| Formula | Symmetry | System | Theory | Result | measured |
|---|---|---|---|---|---|
| Sc3Ag2 | I4/mmm | - | DFT (r2SCAN) | incompressibility 73 GPa | - |
| SnGeSe2 | Imma, #74 | - | DFT (r2SCAN) | computed energy band gap 0.00 eV | - |
| Co4AuSn5 | P4/mmm, #123 | - | DFT (r2SCAN) | reflectivity R(λ = 589 nm) 59.97 %; RI at 193 nm 1.082 | - |
| MgAt2 | P-3m1, #164 | - | rev-vdW-DF2 | second-order elastic constant C13 6.95 GPa; second-order elastic constant C33 21.80 GPa; second-order elastic constant C44 5.36 GPa; Poisson's ratio (Voigt–Reuss–Hill average) 0.267 | - |
| IrCoAl2 | P4/mmm, #123 | - | HSEsol | computed energy band gap 0.00 eV | - |
| Co5CuAl6 | Cmmm, #65 | - | DFT (r2SCAN) | computed energy band gap 0.00 eV | - |
| PbHfO3 | Ima2, #46 | [001], [010] shear strain component = +3% | hybrid DFT (HSE06) | ⟨d_NN⟩ 2.112 Å; d_min(O–first shell) 2.016 Å; longest center-to-vertex distance in the O coordination polyhedron 2.509 Å | - |
| C4O2Te4 | P21/c, #14 | - | HSE06+D3 | mean distance d_avg of the 2 nearest atoms from the Te site 2.116 Å | - |
| C14H4F6N4 | P-1 | - | r2SCAN+D3(BJ) | volume 10.8 Å³ per atom | volume 11.05 Å³/atom (100 K, diffraction) |
| Ir4Ni3Ag | P-4m2 | - | DFT-PBEsol | E_f 0.14 eV atom⁻¹ | - |
| CuIn2BiSe2 | I-4m2, #119 | - | MACE-MPA-0 (machine-learned potential) | Voigt–Reuss–Hill shear modulus 14.61 GPa; isotropic Young's modulus in the Voigt–Reuss–Hill (VRH) scheme 39.58 GPa; second-order elastic constant C11 67.02 GPa; second-order elastic constant C12 31.81 GPa; second-order elastic constant C13 39.49 GPa; second-order elastic constant C33 54.16 GPa | - |
| ZnS | P63mc | +2.4% uniaxial strain along [11-20], other dimensions held | Stillinger-Weber (force field) | strain energy per atom 3.593 meV per atom; σ (uniaxial, tension positive) 2.457 GPa | - |
| Cu4CdHgBr8 | Amm2, #38 | - | ωB97X | computed direct band gap 6.499 eV | - |
| BeCuGaSe3 | Cm, #8 | 57% unlike-species pairs, Cm ordering | hybrid DFT (HSE06) | E_f -0.68 eV atom⁻¹ | - |
| Cu2BiAlSe4 | I-42m, #121 | - | DFT (r2SCAN) | volume 24.5 Å³ per atom | - |
| Ni5Cu2 | Immm, #71 | - | DFT-PBEsol | E_f 0.04 eV atom⁻¹ | - |